Cs2GaSb2 (Pnma): theory against experiment

Volume: calculated: r2SCAN+rVV10 41.81 Å³/atom | measured: 42.14 Å³/atom (diffraction)